{"compound": "Mg₃HgZnS₅", "space_group": "R3m", "system": "(112̄0)-plane biaxial strain: +0.5%", "method": "r2SCAN", "volume [Å³ per atom]": 23}
{"compound": "NTe", "space_group": "P-6m2", "method": "rev-vdW-DF2", "volume [Å³ per atom]": 15}
{"compound": "NaTbSe₂", "space_group": "R3̄m", "method": "MACE-MPA-0 (machine-learned potential)", "volume [Å³ per atom]": 26}
{"compound": "2H-LiTaSe₂", "method": "optB88-vdW", "volume [Å³ per atom]": 18}
{"compound": "AgCuAl₂S₄", "space_group": "I4̄2m", "system": "(001)-plane biaxial strain: +0.5%", "method": "SevenNet-l3i5 (machine-learned potential)", "volume [Å³ per atom]": 20}
{"compound": "Sc₄CoNi₃Ga₈", "space_group": "Cm", "method": "SevenNet-l3i5 (machine-learned potential)", "volume [Å³ per atom]": 16}
{"compound": "Ag₂NiSiTe₄", "space_group": "I4̄2m", "method": "MACE-MPA-0 (machine-learned potential)", "volume [Å³ per atom]": 29}
{"compound": "Y₅La₃Sb₈", "space_group": "R3̄m", "method": "PBEsol", "volume [Å³ per atom]": 30}
{"compound": "Sr2Zr3O8", "space_group": "C2/m", "system": "at 12 GPa", "method": "PBEsol", "volume [Å³ per atom]": 14}
{"compound": "MoGa₆", "space_group": "Fm3̄m", "method": "r2SCAN", "volume [Å³ per atom]": 17}
{"compound": "Hf5Zn", "space_group": "P4/mmm", "method": "WC", "volume [Å³ per atom]": 20}
{"compound": "Cu₄Zn₂SiGeS₈", "space_group": "Amm2", "method": "PBEsol", "volume [Å³ per atom]": 18}
{"compound": "GaP", "space_group": "R3̄m", "measured": "GaP (F-43m): volume = 20.24 Å³/atom (diffraction)", "method": "LDA", "volume [Å³ per atom]": 20}
{"compound": "Y4Hf3", "space_group": "I4/mmm", "system": "+2% biaxial strain in the (001) plane", "method": "r2SCAN", "volume [Å³ per atom]": 28}
{"compound": "Mn3NbFe2", "space_group": "P4/mmm", "method": "r2SCAN+rVV10", "volume [Å³ per atom]": 14}
{"compound": "SrMg₅Pb₂O", "space_group": "Cm", "method": "HSE06", "volume [Å³ per atom]": 23}
{"compound": "Zr₃TiS₈", "space_group": "R3̄m", "system": "at 3 GPa", "method": "r2SCAN+D3(BJ)", "volume [Å³ per atom]": 21}
{"compound": "Pt5NiGe3", "space_group": "Amm2", "system": "at 12 GPa", "method": "SevenNet-l3i5 (machine-learned potential)", "volume [Å³ per atom]": 14}
{"compound": "Fe2Ir4GaAl", "space_group": "P4/mmm", "method": "r2SCAN-L", "volume [Å³ per atom]": 14}
{"compound": "Ni₈N", "space_group": "P4₂/mnm", "method": "PET-OMat-S (machine-learned potential)", "volume [Å³ per atom]": 10}
{"compound": "RuPt3", "space_group": "P4/nmm", "system": "at 2.5 GPa", "method": "r2SCAN", "volume [Å³ per atom]": 15}
{"compound": "Sb2AsTe", "space_group": "R-3m", "method": "r2SCAN", "volume [Å³ per atom]": 28}
{"compound": "C5H10N2O5", "space_group": "C2/c", "system": "at 1 GPa", "measured": "C5H10N2O5 (C2/c) at ambient pressure: volume = 8.90 Å³/atom (150 K, diffraction)", "method": "rVV10", "volume [Å³ per atom]": 8}
{"compound": "Hf3PtSe8", "space_group": "P1", "system": "-3% biaxial strain in the (001) plane", "method": "HSE06+D3", "volume [Å³ per atom]": 24}